Q: What does DFT-PBE give for Sr2HfRuO6 (No. 87) (+2.25% shear strain between [110] and [001]) (remark: doubtful: the cells may differ in a second way, such as a distortion that only some of them made, so their differences needn't come from the stated change)?
A: The density of states N(E) averaged over approximately EF ± 0.2 eV is 0.284 states/eV per atom, the spin polarization P close to the Fermi level is -98.94 %, the ΔE vs. the undeformed cell is 0.532 meV per atom and the shear stress σs is 1.177 GPa.

Task: estimate the DFT (r2SCAN) result for cubic V3Si.
Answer: νH 0.404, longitudinal acoustic velocity (polycrystalline average) 6.691 km s⁻¹, speed of sound (shear waves, polycrystal) 2.686 km s⁻¹ and Debye temperature ΘD from the average sound velocity 387.4 K
In experiments on it, the Poisson's ratio is 0.298, the longitudinal speed of sound is 7.12 km/s (by ultrasound), the transverse speed of sound is 3.819 km/s (ultrasonic) and the Debye temperature is 330 K.

Q: What does DFT-PBEsol give for MnP-type PtSi (+2% uniaxial strain along [001])?
A: The volume is 15.0 Å³ per atom.
Measurements on unstrained PtSi (Pnma) find a volume of 14.79 Å³/atom (diffraction).

Q: What does HSE06@PBE give for InAlN2 (No. 31)?
A: The computed smallest direct gap is 2.171 eV.
In the lab, Al0.5In0.5N (alloy, wurtzite, P63mc) shows an optical gap of 2.56 eV (film, sputtered on sapphire, degenerate n-type 10^20-10^21 cm-3, Burstein-Moss shifted).

Task: estimate the DFT-PBEsol result for MgW (No. 65) (-2% biaxial strain in the (010) plane).
Answer: lowest Γ-point phonon frequency excluding acoustic modes (imaginary reported as negative) 105.1 cm^-1

Q: What does DFT-PBEsol give for Ba2HgH6 (No. 139)?
A: The volume is 14.4 Å³ per atom.

Q: What does DFT-PBE give for CuPt-ordered Ga2PAs?
A: The K0 is 68 GPa.

Q: What does DFT (r2SCAN) give for gamma-TiH (No. 131) (+1.2% biaxial strain in the (001) plane)?
A: The a-axis lattice constant is 2.985 Å, the c lattice constant is 4.513 Å, the calculated density is 4.036 g/cc, the average nearest-neighbour interatomic distance is 1.871 Å, the d_min(Ti–first shell) is 1.871 Å and the longest Ti bond length in the first coordination shell is 1.871 Å.

Q: What does DFT-PBE give for Y3TaO7 (No. 63) (+2% biaxial strain in the (001) plane)?
A: The mh* (harmonic average over directions) is 1.711 m₀, the ΔE vs. the undeformed cell is 8.710 meV per atom and the mean in-plane stress (negative in compression) is 5.282 GPa.

Q: What does DFT (r2SCAN) give for SrH2 (No. 225)?
A: The computed smallest direct gap is 3.293 eV.

Task: estimate the DFT-PBE result for ScLaBiAlO6 (No. 146).
Answer: electron band mass 1.78 m₀

Q: What does PBE0@PBE give for wurtzite MgS (+1.6% biaxial strain in the (0001) plane, other dimensions held)?
A: The computed VBM–CBM gap is 4.96 eV.

Q: What does GW (G₀W₀@PBE) give for In2GaN3 (No. 139)?
A: The computed VBM–CBM gap is 0.77 eV.

Q: What does PBE0 give for Al2NP (No. 160) (+1% uniaxial strain along [11-20])?
A: The computed VBM–CBM gap is 0.82 eV.

Task: estimate the hybrid DFT (HSE06) result for a sheet of Cr3CoS4Br4 (-1.2% uniaxial strain along a shortest lattice vector).
Answer: largest atomic spin magnetic moment 3.000 μB

Q: What does DFT (r2SCAN) give for GeGaSbTe4 (R3m) (remark: doubtful)?
A: The density of states N(E) averaged over approximately EF ± 0.2 eV is 0.588 states/eV per atom.

Task: estimate the DFT-PBE result for hcp Mg (P63/mmc) (at 4 GPa).
Answer: volume 20.9 Å³ per atom
Experiment gives Mg (P63/mmc) at ambient pressure a volume of 23.79 Å³/atom (diffraction).

Q: What does LDA+U give for KLaTi2O6 (No. 225) (on the lattice of KLaHf2O6)?
A: The K0 is 97 GPa.

Q: What does DFT (LDA) give for MgMnTe2 (No. 156) (remark: not the ground state)?
A: The lowest Γ-point phonon frequency excluding acoustic modes (imaginary reported as negative) is 33.25 cm^-1.

Q: What does SevenNet-0 (machine-learned potential) give for ThOs2Si2 (No. 139) (+1.5% uniaxial strain along [001]) (remark: without LO-TO splitting)?
A: The highest Γ-point phonon frequency is 332 cm^-1.

Task: estimate the HSE06@PBE result for an ultrathin sheet of MoW3S2Se6 (+1.5% biaxial strain in its plane) (remark: doubtful).
Answer: IP 5.33 eV

Q: What does DFT-PBEsol give for Pd2Ni6GeSi7 (No. 6) (-2.25% uniaxial strain along [010], other dimensions held) (remark: doubtful)?
A: The ΔE vs. the undeformed cell is 5.060 meV per atom.

Q: What does PET-OMat-S (machine-learned potential) give for Ge5Si3 (No. 156) (-2.4% uniaxial strain along [0001])?
A: The lowest Γ-point phonon frequency excluding acoustic modes (imaginary reported as negative) is 53.05 cm^-1.

Task: estimate the MS2 result for BiSb (No. 216).
Answer: density of states N(E) averaged over approximately EF ± 0.2 eV 0.506 states/eV per atom, average vF 5.829 10⁵ m/s and total-energy difference E − E_P2/m 331.3 meV per atom

Q: What does PET-MAD-S 1.6 (machine-learned potential) give for Cd3ZnSeTe3 (No. 160) (remark: without LO-TO splitting)?
A: The highest Γ-point phonon frequency is 212 cm^-1.

Q: What does HSE06@PBE give for WMoSe3Te (No. 156)?
A: The computed VBM–CBM gap is 0.94 eV.

Task: estimate the DFT-PBE result for HfSnS4 (No. 65) (at 1.5 GPa).
Answer: volume 22.9 Å³ per atom

Task: estimate the DFT-PBE result for LuNi4Cu5Zn2 (No. 127).
Answer: formation energy per atom -0.18 eV per atom

Task: estimate the DFT (LDA) result for FeWS3Se (No. 156) (at 0.5 GPa).
Answer: net spin moment 0.27 μB/atom

Q: What does SevenNet-0 (machine-learned potential) give for TaSiC2 (P63mc) (+3.6% biaxial strain in the (0001) plane, other dimensions held) (remark: doubtful: it relaxed to a cell whose proportions differ from the given one's by over 8%)?
A: The ΔE vs. the undeformed cell is 38.45 meV per atom and the mean in-plane stress (negative in compression) is 13.38 GPa.

Q: What does DFT-PBEsol give for AgCu4NiSn2 (No. 38) (+1% biaxial strain in the (100) plane)?
A: The volume is 14.5 Å³ per atom.

Q: What does PET-OMat-S (machine-learned potential) give for Pt3NiSi4 (No. 6)?
A: The polycrystalline shear modulus in the Voigt-Reuss-Hill approximation is 64.27 GPa and the E_VRH is 171.3 GPa.